Calculated properties

With DFT-r2SCAN, we obtain for Sc2S3 (C2/m, monoclinic) a bulk modulus of 61 GPa.
Calculations on Tb5GeSi2 (I4/mcm, tetragonal) (ISPIN = 1) with DFT-r2SCAN yield a bulk modulus of 66 GPa.
With r2SCAN+rVV10, we obtain for cubic perovskite MgNaF3 a bulk modulus of 82 GPa. In the lab, MgNaF3 (orthorhombic perovskite, Pnma) shows a bulk modulus of 81 GPa (powder, XRD equation of state).
With DFT-r2SCAN, we obtain for CuAu-type GaInP2 a bulk modulus of 77 GPa.
Calculations on Al5Mn4 (C2/m, monoclinic) with DFT-r2SCAN yield a bulk modulus of 99 GPa.
With r2SCAN+U, we obtain for Mn2Li4Si3O10 (C2/c, monoclinic) a bulk modulus of 86 GPa.
Calculations on RuScGe (P-62m, hexagonal) with r2SCAN+rVV10 yield a bulk modulus of 164 GPa.
With r2SCAN+rVV10, we obtain for Sn2K2S5 (C2/c, monoclinic) a bulk modulus of 31 GPa.
Calculations on PbSiF6 (R-3m, rhombohedral) with DFT-r2SCAN yield a bulk modulus of 74 GPa.
Calculations on Ba2CoGe2O7 (P-421m) with r2SCAN+U yield a bulk modulus of 83 GPa.
Calculations on Hf5CuBi3 (P63/mcm) with DFT-r2SCAN yield a bulk modulus of 120 GPa.
Calculations on WTl2Cl6 (I4/mmm, tetragonal) with DFT-r2SCAN yield a bulk modulus of 19 GPa.
Calculations on Mg2Tb (P63/mmc, hexagonal) with DFT-r2SCAN yield a bulk modulus of 44 GPa.
With r2SCAN+U, we obtain for V3CrO6 (P1, triclinic) a bulk modulus of 223 GPa.
With r2SCAN+rVV10, we obtain for Ge2SeS (P-1, triclinic) a bulk modulus of 29 GPa.
With r2SCAN+rVV10, we obtain for Pt2MgGe (P63/mmc, hexagonal) a bulk modulus of 157 GPa.